First-principles data

When Y<sub>2</sub>CF<sub>2</sub> (P-3m1) is calculated with r2SCAN+D4, the V/N is 14.6 Å³/atom.

When BaLaRhPd (Pmmn) is calculated with r2SCAN+rVV10, the V/N is 26.6 Å³/atom.

We ran r2SCAN+U on Mg2ThO4 (P4/nmm) and found that its V/N is 12.2 Å³/atom.

When YPbGe<sub>2</sub> (Cmcm) is calculated with DFT (LDA), the V/N is 22.3 Å³/atom.

We ran DFT-HSE06 on ThNbN<sub>3</sub> (Pnma) and found that its V/N is 12.9 Å³/atom.

We ran rev-vdW-DF2 on Ba<sub>3</sub>Be<sub>2</sub>Si<sub>2</sub> (R-3m) and found that its V/N is 28.8 Å³/atom.

When tetragonal LiCuCdSiS₄ (I-4) is calculated with HSEsol, the V/N is 19.4 Å³/atom.

We ran DFT-r2SCAN on LiSrLa<sub>3</sub>ZnSb<sub>2</sub>O<sub>12</sub> (P1) and found that its V/N is 12.8 Å³/atom.

We ran DFT-r2SCAN on Cu2O (I4/mmm) and found that its V/N is 12.8 Å³/atom. In the lab, Cu2O (Pn-3m) shows a volume of 12.97 Å³/atom (diffraction).

We ran DFT-HSE06 on RaMo6O12 (P1) and found that its V/N is 12.1 Å³/atom.

When Ra(NO<sub>3</sub>)<sub>2</sub> (P-1) is calculated with r2SCAN+rVV10, the V/N is 13.9 Å³/atom.

When Ta<sub>3</sub>Ir<sub>2</sub>PtAl<sub>2</sub>Sb (P-4m2) is calculated with DFT-r2SCAN, the V/N is 18.7 Å³/atom.

We ran DFT-r2SCAN on CsC9 (P6/mmm) and found that its V/N is 13.7 Å³/atom.

When Ti(SO<sub>4</sub>)(SeO<sub>3</sub>) (P-3) is calculated with r2SCAN+rVV10, the V/N is 13.0 Å³/atom.

When Ni2VRe2SbO14 (P3) is calculated with r2SCAN+U+rVV10, the V/N is 12.7 Å³/atom.

We ran r2SCAN+rVV10 on HfGe<sub>2</sub> (P6<sub>2</sub>22) and found that its V/N is 17.4 Å³/atom. When HfGe2 (Cmcm) is measured, the volume is 18.03 Å³/atom (diffraction).

When Li10Ca5SnSi4S20 (I222) is calculated with r2SCAN+rVV10, the V/N is 19.5 Å³/atom.

When Ti7Rh10Ga3 (P4/mmm) is calculated with DFT-r2SCAN, the V/N is 14.3 Å³/atom.

We ran DFT-r2SCAN on CuW2N3 (P63/mmc) and found that its V/N is 10.8 Å³/atom.

We ran r2SCAN+rVV10 on Sr<sub>2</sub>GeSe<sub>2</sub>S<sub>2</sub> (Ama2) and found that its V/N is 26.7 Å³/atom.

When KTa4C2N4 (P21/m) is calculated with DFT-r2SCAN, the V/N is 14.5 Å³/atom.

When Li<sub>5</sub>In<sub>2</sub>SbTe<sub>2</sub>Se<sub>2</sub>S<sub>4</sub> (P2) is calculated with r2SCAN+rVV10, the V/N is 25.2 Å³/atom.

When NbNi<sub>4</sub>Cu<sub>4</sub>InGa<sub>6</sub> (P-43m) is calculated with r2SCAN+rVV10, the V/N is 13.1 Å³/atom.

We ran revTPSS on Ni<sub>5</sub>B<sub>4</sub> (P2<sub>1</sub>/m) and found that its V/N is 8.1 Å³/atom.

We ran DFT-r2SCAN on Pt<sub>2</sub>CoGa (P2/m) and found that its V/N is 14.0 Å³/atom.

We ran DFT-r2SCAN on Ti<sub>5</sub>V<sub>4</sub>C<sub>6</sub> (P2<sub>1</sub>/m) and found that its V/N is 11.3 Å³/atom.

We ran DFT-r2SCAN on trippkeite (CuAs<sub>2</sub>O<sub>4</sub>) and found that its V/N is 14.9 Å³/atom. In the lab, it shows a volume of 14.65 Å³/atom (diffraction).

We ran DFT-r2SCAN on LiLaCo<sub>26</sub>Ni<sub>14</sub>Al<sub>4</sub>B<sub>12</sub> (R3m) and found that its V/N is 9.9 Å³/atom.

We ran r2SCAN+rVV10 on Pb<sub>2</sub>Ta<sub>2</sub>O<sub>7</sub> (C2/c) and found that its V/N is 14.2 Å³/atom.

We ran DFT-r2SCAN on Ti<sub>4</sub>Pt<sub>2</sub>B<sub>9</sub> (P3m1) and found that its V/N is 9.5 Å³/atom.

When Hf<sub>2</sub>Os<sub>3</sub>Si (P6<sub>3</sub>/mmc) is calculated with DFT-r2SCAN, the V/N is 16.0 Å³/atom.

We ran DFT-r2SCAN on ZrMo<sub>2</sub>C<sub>2</sub> (R-3m) and found that its V/N is 12.6 Å³/atom.